Within DFT (PBEsol), the (001) surface of TaRh (P2/m) (4.5 Å film) is found to have a workfunction of 4.74 eV.
Within hybrid DFT (HSE06), a neutral lanthanum vacancy defect (VLa) in AuLaOS (Cmme) (32-site supercell) is found to have a calculated maximum gap around the Fermi energy of 1.565 eV and a calculated ε(lowest unoccupied) − ε(highest occupied) of 0.000 eV.
Within DFT (PBEsol), CaYSe2F (P4/nmm) is found to have a ΔEf of -2.47 eV atom⁻¹.
Within HSE03, the (110) surface of Pb2HgO2Cl2 (C2/m) (7.3 Å film) is found to have an electron affinity χ of 3.48 eV.
the Ti-V-Fe-Co compound TiVFeCo (F4̄3m) was studied in SevenNet-0 (machine-learned potential), where its lowest q = 0 optical phonon frequency ν_opt (minus sign if imaginary) equals 63.68 cm⁻¹.
Within r²SCAN+D3(BJ), AuAgP₂O₄ (Pm) is found to have an average distance d_avg from P to the 3 nearest atoms of 1.621 Å.
Within hybrid DFT (HSE06), neutral interstitial fluorine (Fᵢ) in indium chromium gallium fluoride InCrGaF₆ (C2) (27-site supercell) is found to have a maximum host-atom displacement Δr_max of 1.274 Å.
Within DFT (r2SCAN), the (110) surface plane of Y-Sc-Ag compound Y₄ScAg₅ (P4/mmm) (5.0 Å thick film) is found to have a nearest-neighbor distance averaged over all atoms of 2.880 Å, a separation of the film's two opposite outermost atomic planes of 2.591 Å and a shortest interatomic distance of 2.745 Å.
Se substituting for S (site 3 of 3) in Pt2S3 (C2/m) (1 in 18) was studied in HSE06+D3(BJ), where its energy of substitution equals 0.13 eV.
Hf5Fe4Cu (P4/mmm) was studied in hybrid DFT (HSE06), where its electronic density of states near the Fermi level (within about 0.2 eV) equals 0.263 states/eV per atom.
the niobium molybdenum sulfide NbMoS₄ (Pmmn) was studied in r²SCAN+D3(BJ), where its V/N equals 18.6 Å^3/atom.
Within DFT (PBEsol), the Pt-Zn-Cu compound Pt₇ZnCu (P312) is found to have a V/N of 14.5 Å^3/atom.
Within PET-OMAD-S (machine-learned potential), Rh2AuIn (P4/mmm) is found to have an elastic stiffness c44 of 114.4 GPa and an isotropic Poisson ratio (VRH) of 0.372.
Within DFT (r2SCAN), Ag9Cu (Pmmm) is found to have an electronic density of states near the Fermi level (within about 0.2 eV) of 0.246 states/eV per atom.
Within DFT (PBEsol), the (100) surface plane of Cs-K-Au compound CsK₂Au₂ (Cmc2₁) (10.3 Å thick film) is found to have a workfunction of 2.11 eV.
The (112̄0) surface plane of Co-Cu compound Co₃Cu (R3̄m) (3.7 Å thick film) was studied in hybrid DFT (HSE06), where its calculated energy band gap equals 0.00 eV.
Within hybrid DFT (HSE06), the (101) surface plane of La-Ga compound La₉Ga₄ (I4/m) (14.0 Å thick film) is found to have a workfunction of 2.74 eV.
Within PET-MAD-S 1.6 (machine-learned potential), the barium ruthenium phosphide BaRuP (P4/nmm) is found to have a V/N of 27.0 Å^3/atom.
rubidium hydride (RbH) (Pm3̄m) was studied in DFT (r2SCAN), where its cell parameter a equals 3.571 Å.
A sulfur-for-boron substitution (SB) in NpB₂C (R3̄m) (1 of 12 replaced) was studied in DFT (r2SCAN) (remark: doubtful: it includes the strain energy of another functional's geometry), where its energy of substitution equals 1.72 eV.
Within hybrid DFT (HSE06), the (100) surface plane of calcium iron oxide Ca₄FeO₅ (I4/m) (7.3 Å thick film) is found to have an electron affinity χ of 1.03 eV.
A platinum-for-nickel substitution (PtNi) in Sc-Ni-Zn compound Sc₃NiZn₂ (C2/m) (1 of 4 replaced) was studied in r²SCAN+rVV10, where its electronic density of states near the Fermi level (within about 0.4 eV) equals 0.649 states/eV per atom.
The (110) surface plane of ordered InAs₀.₅Sb₀.₅ (I4̄2d) (6.7 Å thick film) was studied in DFT (PBEsol), where its surface energy equals 0.52 J/m².
Within rev-vdW-DF2, a two-dimensional (2D) nanosheet of lead zinc oxide PbZnO₂ (P4mm) (1 monolayer) is found to have a calculated energy band gap of 0.41 eV.
the ruthenium iron phosphide RuFeP₄ (P2/m) was studied in DFT (r2SCAN), where its V/N equals 13.6 Å^3/atom.
Within DFT (PBEsol), the (100) surface of Pd4Cu5 (I4/mmm) (8.0 Å film) is found to have a calculated energy band gap of 0.00 eV.
Cd substituting for Ta in TaPd2 (Immm) (1 in 9) was studied in DFT (r2SCAN), where its electronic density of states near the Fermi level (within about 0.4 eV) equals 0.549 states/eV per atom.
Within DFT (PBEsol), a zirconium-for-titanium substitution (Zr_Ti) in Ti-V-W compound TiV₅W₂ (I4/mmm) (1 of 4 replaced) is found to have an electronic density of states near the Fermi level (within about 0.4 eV) of 1.369 states/eV per atom.
Within HSE06@PBE, the (110) surface of anatase HfO2 (I41/amd) (4.2 Å film) is found to have an electron affinity χ of 2.07 eV. In experiments on HfO2 (phase not stated), the electron affinity is 2.5 eV.
BaZnSi (P63/mmc) was studied in DFT (r2SCAN), where its V/N equals 26.9 Å^3/atom. As measured, it has a volume of 26.90 Å³/atom (diffraction).
A hafnium-for-zirconium substitution (HfZr) (14-fold site) in Zr-Ti-Bi compound Zr₆TiBi₂ (P6̄2m) (doped with 8.33% hafnium) was studied in PBEsol+DMFT, where its largest persistent d-electron local moment in the paramagnet equals 0.092 μ_B and its highest instantaneous on-site magnetic moment of the d electrons equals 1.643 μ_B.
Within DFT (PBEsol), the (010) surface plane of InAuPt₂La₃Mg₂ (Amm2) (13.2 Å thick film) is found to have a workfunction of 2.82 eV.